r²SCAN predicts that Pd6Sb2P in P-62m has a density of states at the Fermi energy including spin-orbit interaction of 0.54 per eV per atom. r²SCAN predicts that BaRh5P3 in Cmcm has an average interband dielectric loss factor ε″ over the 800–2500 nm band of 34. r²SCAN predicts that Sr2CaWO6 in Pmmn has an electron effective mass of 1.10 m₀. r2SCAN+rVV10 predicts that K3LiZr2Te6 in C2/m has an energy above the convex hull of 0.0 meV per atom, a cohesive energy Ec of 3.81 eV per atom, a calculated density of 4.61 g/cm^3 and a formation energy per atom including spin-orbit coupling of -1.190 eV per atom. r²SCAN predicts that Ag3AuZn4 in I4/mmm has a wavelength of the dip in reflectivity of 410 nm and a reflectance at the dip minimum of 57 %. r²SCAN gives Y2PdSn3 in Cm (remark: metallic, and in good metals electrons carry most of the heat) an electronic thermal conductivity from the Wiedemann–Franz law at room temperature of 7.6 W m⁻¹ K⁻¹, a K/G of 2.94, a vl of 3.92 km/s, a vt of 1.90 km/s, a Debye sound velocity vD of 2.13 km/s, a TD of 219 K and a minimum lattice thermal conductivity of 0.51 W m⁻¹ K⁻¹. r²SCAN gives orthorhombic Eu2TiO5 a V/N of 14 Å3/atom. As measured, Eu2TiO5 (Pnma) has a volume of 14.05 Å³/atom (diffraction). r2SCAN+SOC gives Sb3NS3 in P63/m a valence-band spin splitting of 0.00 meV, a coefficient α of the SOC-induced valence-band spin splitting of 0.00 eV Å, a conduction band spin-splitting energy of 0.00 meV and a conduction-band spin-splitting constant α of 0.00 eV Å. r²SCAN gives Zn2In2Bi in P4/mbm a Fermi-level DOS projected onto Zn 3d orbitals (per eV per Zn atom) of 0.007, a Fermi-level DOS projected onto In 5s orbitals (per eV per In atom) of 0.13, a Fermi-level DOS projected onto In 5p orbitals (per eV per In atom) of 0.32, a Fermi-level DOS projected onto Bi 6s orbitals (per eV per Bi atom) of 0.031 and a Fermi-level DOS projected onto Bi 6p orbitals (per eV per Bi atom) of 0.48. r²SCAN predicts that Sc5ZnAl4 in P4/mmm has a reflectivity (450 nm) of 54 %, a reflectivity (550 nm) of 59 %, a reflectivity (633 nm) of 60 % and a reflectivity (650 nm) of 60 %. r2SCAN+rVV10 shifted to the HSE06 gap predicts that C14H7NaO8 in P-1 has a long-wavelength index of refraction of 1.91, a high-frequency dielectric constant ε∞ of 3.64, an index of refraction at 589 nm of 2.04, a long-wavelength birefringence of 0.542, a birefringence (λ = 589 nm) of 0.753 and a V-number of 6.2. r2SCAN+rVV10 predicts that Tl2GeTe5 in P4/mbm has an electric field gradient Vzz at Ge of 3.00 ×10²¹ V/m², a quadrupole asymmetry parameter for germanium of 0.01, an absolute value of the nuclear quadrupole coupling constant of germanium of 14.2 MHz and a highest ν_NQR(Ge) of 2.37 MHz. r²SCAN gives Ho2O2(SO4) in C2/c an elastic stiffness C46 of -0.9 GPa. HSE06 gives K2ReH9 in P-62m a calculated electronic band gap of 6.5 eV. r²SCAN gives BaCa5Mg4 in P4/mmm an interband contribution to ε2 at 0.5 eV of 65, an interband contribution to ε2 at 0.75 eV of 24, an interband contribution to ε2 at 1 eV of 13, an interband contribution to ε2 at 1.25 eV of 13, an interband contribution to ε2 at 1.5 eV of 10 and an interband contribution to ε2 at 2 eV of 8.2. r²SCAN gives Sr2Pt2Sn in Immm a ratio of absorption cross-section to particle volume for a small sphere suspended in water at wavelengths of 400 to 700 nm of 23 μm²/μm³ and a ratio of absorption cross-section to particle volume for a small sphere suspended in water at wavelengths of 700 to 1350 nm of 5.9 μm²/μm³.